Task: estimate the r2SCAN result for A15 Zr3Au.
Answer: enthalpy of formation -0.37 eV per atom

Q: What does vdW-DF2 give for rock-salt EuSe?
A: The enthalpy of formation is -2.10 eV per atom.
Measurements on it find a formation enthalpy of -392.4 kJ/mol (rock-salt, 298 K).

Q: What does r2SCAN+D4 give for KCu4AsS4 [P2_1, #4]?
A: The enthalpy of formation is -0.46 eV per atom.

Task: estimate the MS2 result for CsInTe2 [C2/c, #15].
Answer: enthalpy of formation -0.77 eV per atom

Q: What does optB88-vdW give for monoclinic KClO3 [P21/m]?
A: The enthalpy of formation is -0.87 eV per atom.
As measured, KClO3 (P21/m) has a formation enthalpy of -397.7 kJ/mol (298.15 K, National Bureau of Standards evaluation of thermochemical measurements).

Q: What does r2SCAN give for tetragonal CsPb2Br5 [I4/mcm, #140]?
A: The enthalpy of formation is -1.35 eV per atom.

Task: estimate the vdW-DF-cx result for matlockite-type BaClF.
Answer: enthalpy of formation -3.46 eV per atom

Q: What does r2SCANh give for dolomite CaMg(CO3)2 [R-3, #148]?
A: The enthalpy of formation is -2.34 eV per atom.
As measured, it has a formation enthalpy of -2324.5 kJ/mol (dolomite, 298 K).

Q: What does rVV10 give for RbCaF3 [Pm-3m, #221]?
A: The enthalpy of formation is -3.62 eV per atom.

Q: What does PBEsol give for Rh2S3 [Pbcn, #60]?
A: The enthalpy of formation is -0.60 eV per atom.
In experiments on it, the formation enthalpy is -260 kJ/mol (298 K, thermochemical tables).

Q: What does HSE06 give for monoclinic TlGaSe2 (remark: it relaxed far from the starting structure)?
A: The enthalpy of formation is -0.68 eV per atom.

Task: estimate the revPBE+D3 result for SrGa2S4 [Fddd, #70].
Answer: enthalpy of formation -1.26 eV per atom